{"compound": "BaSbO3", "space_group": "C2/m, no. 12", "experiment": "BaSbO3 (breathing-distorted cubic perovskite, Fm-3m): smallest direct gap 2.54 eV (powder, 300 K, diffuse reflectance spectroscopy)", "method": "PBEsol+D3(BJ)", "calculated band gap [eV]": 0.56}
{"compound": "ZnBaGe2O6", "space_group": "R-3, no. 148", "method": "WC", "calculated band gap [eV]": 2.79}
{"compound": "NpCl3", "space_group": "P63/m, no. 176", "system": "uniaxial [0001] strain of +1.5%, laterally clamped", "method": "HSE06", "calculated band gap [eV]": 3.19}
{"compound": "ZnHgMg2Se4", "space_group": "R3m, no. 160", "system": "at the lattice parameters of Mg2HgZnS4", "method": "HSE06", "calculated band gap [eV]": 1.94}
{"compound": "Pb4Sb6S13", "space_group": "P1, no. 1", "system": "1 GPa", "method": "LDA", "calculated band gap [eV]": 0.83}
{"compound": "Ga2MnS2Se2", "space_group": "P1, no. 1", "method": "r2SCAN+rVV10", "calculated band gap [eV]": 1.75}
{"compound": "Zn3CdO4", "space_group": "P-4m2, no. 115", "system": "under biaxial strain of -2.25% in the (001) plane", "experiment": "Zn3CdO4 (alloy, P63mc): band gap 2.46 eV (film, near-band-edge luminescence)", "method": "LDA", "calculated band gap [eV]": 0.35}
{"compound": "In2Hf3", "space_group": "R-3m, no. 166", "system": "1 GPa", "method": "PBEsol", "calculated band gap [eV]": 0.00}
{"compound": "TeAs2", "space_group": "P-3m1, no. 164", "system": "+1.5% [1-100] uniaxial strain", "method": "r2SCAN0", "remark": "doubtful", "calculated band gap [eV]": 0.33}
{"compound": "Ga7P3As4", "space_group": "R3m, no. 160", "method": "HSE06", "calculated band gap [eV]": 1.72}
{"compound": "SnIn2Ni4Sb", "space_group": "Pm, no. 6", "method": "HSE06", "calculated band gap [eV]": 0.00}
{"compound": "SnY4PTe2", "space_group": "Imma, no. 74", "method": "r2SCAN", "calculated band gap [eV]": 0.00}
{"compound": "InAgTe2", "space_group": "I-42d, no. 122", "system": "under biaxial strain of +1% in the (100) plane", "experiment": "unstrained InAgTe2 (I-42d): band gap 0.95 eV (photoconductivity)", "method": "HSEsol", "calculated band gap [eV]": 0.86}
{"compound": "GaAlRe2Si2", "space_group": "I-4m2, no. 119", "method": "HSE06", "calculated band gap [eV]": 0.98}
{"compound": "InSbS2", "space_group": "C2/m, no. 12", "system": "at the lattice parameters of InSbSe2", "method": "sX-LDA", "calculated band gap [eV]": 0.57}
{"compound": "Ti4Pb2O9F2", "space_group": "C2/m, no. 12", "system": "under biaxial strain of +2% in the (010) plane", "experiment": "unstrained Ti4Pb2O9F2 (C2/m): optical gap 3.0 eV (at an unstated temperature, by diffuse reflectance spectroscopy)", "method": "PBE0", "calculated band gap [eV]": 4.51}